Simulation summary

Compound	Symmetry	System	Theory	Remark	Result	experimental value
lithium lead triiodide	Pm-3m, #221	-	DFT-LDA	-	electron band mass 0.13 m_0	-
Ba2 O6 Pb1 Zr1	P4/mmm, #123	-1.2% biaxial strain in the (001) plane	GGA-PBEsol	-	strain energy 4.356 meV per atom; avg. in-plane stress (+ = tension) -3.953 GPa	-
Fe1 Nb1 S4	P2/m, #10	-	r²SCAN	-	average DOS within approximately ±0.2 eV of the Fermi level 0.390 states/eV per atom; near-E_F spin polarization -66.79 %; max. atomic spin moment m_s 1.231 μB	-
Co2 Fe4 Mn1	Fmm2, #42	+1.6% biaxial strain in the (001) plane, other dimensions held	GGA-PBE	-	net magnetic moment μ 2.06 μ_B/atom	-
Co3 Fe1 S8	R-3, #148	+2% biaxial strain in the (0001) plane	DFT-LDA	-	average DOS within approximately ±0.4 eV of the Fermi level 0.535 states/eV per atom; near-E_F spin polarization 33.47 %; max. atomic spin moment m_s 0.757 μB	-
Ge2 Pb1 Si1	R3m, #160	-2% biaxial strain in the (11-20) plane	GGA-PBEsol	-	computed band-gap energy 0.00 eV	-
ordered Si0.5Ge0.5	P3m1, #156	+2.25% shear strain between [1-100] and [0001]	Tersoff (force field)	-	strain energy 1.722 meV per atom; shearing stress (τ) 1.150 GPa	-
BiNiO3	R3c	+3% biaxial strain in the (11-20) plane	GGA-PBE	-	max. atomic spin moment m_s 0.650 μB; strain energy 10.13 meV per atom; avg. in-plane stress (+ = tension) 4.632 GPa	unstrained BiNiO3 (P-1): ordered moment = 1.76 μB (for Ni, 5 K, neutron powder diffraction)
sylvanite (AuAgTe4)	-	-0.75% uniaxial strain along [010]	r²SCAN	without LO-TO splitting	top zone-centre optical mode 170 1/cm	unstrained AuAgTe4 (P2/c): highest zone-centre phonon = 158 cm⁻¹ (300 K, polarized Raman)
C1 O8 Sn3	Cmmm, #65	-	r²SCAN	doubtful: it includes the strain energy of another functional's geometry	E_form -1.05 eV/atom	-
Ge1 Si11	Cm, #8	-1.6% biaxial strain in the (001) plane	r²SCAN	-	strain energy 6.628 meV per atom; avg. in-plane stress (+ = tension) -3.330 GPa	-
B2 RuAl	Pm-3m	at 3 GPa	r²SCAN	-	computed band-gap energy 0.00 eV	RuAl (Pm-3m) at ambient pressure: band gap = 0 eV (metallic, no gap)
antimony tritelluride	R-3m, #166	-1% biaxial strain in the (0001) plane	PBE+D3(BJ)	-	mean atomic volume 31.2 Å^3/atom	unstrained Sb2Te3 (R-3m): volume = 31.24 Å³/atom (diffraction)
Al1 Cu1 Pt1	P3m1, #156	at 9 GPa	rev-vdW-DF2	-	mean atomic volume 13.6 Å^3/atom	-
SiO2	Ima2	+0.75% biaxial strain in the (100) plane	GGA-PBEsol	doubtful	hole effective mass (harmonic mean over directions) 4.421 m_0	-
Fe1 Se1 Te1	Pmn21, #31	+2% biaxial strain in the (001) plane, other dimensions held	PET-OMat-S (machine-learned potential)	-	strain energy 12.48 meV per atom; avg. in-plane stress (+ = tension) 5.060 GPa	-
LaIr3GeSi	P63/mmc	-	r²SCAN	doubtful: it includes the strain energy of another functional's geometry	E_form -0.87 eV/atom	-
HfTa2C3	Immm	-1% biaxial strain in the (001) plane	PET-OMAD-S (machine-learned potential)	-	strain energy 3.897 meV per atom; avg. in-plane stress (+ = tension) -5.600 GPa	-
Si3 Ta1 V4	I4/mcm, #140	-	rev-vdW-DF2	-	computed band-gap energy 0.00 eV	-
ordered In0.5Ga0.5Se0.5Te0.5	R3m, #160	-	DFT-LDA	-	lowest q = 0 optical phonon frequency ν_opt (minus sign if imaginary) 41.99 1/cm	-
tetragonal zinc difluoride	-	+0.8% biaxial strain in the (001) plane	DFT-LDA	doubtful	hole effective mass (harmonic mean over directions) 1.633 m_0	-
Ag1 Al1 Ti1	P3m1, #156	on the lattice of TiCuAl	MACE-MPA-0 (machine-learned potential)	-	elastic constant C44 54.09 GPa; Voigt-Reuss-Hill Poisson ratio ν_VRH 0.411; longitudinal sound velocity v_l (polycrystalline) 5.609 km s⁻¹; isotropic aggregate V_S 2.178 km s⁻¹; Debye temperature from elastic wave velocities 297.7 K	-
δ′-niobium mononitride	-	-	r²SCAN	-	mean atomic volume 10.7 Å^3/atom	volume = 10.55 Å³/atom (diffraction)
rocksalt lithium bromide	Fm-3m, #225	at 6 GPa	rSCAN	-	mean atomic volume 17.7 Å^3/atom	LiBr (Fm-3m) at ambient pressure: volume = 20.81 Å³/atom (diffraction)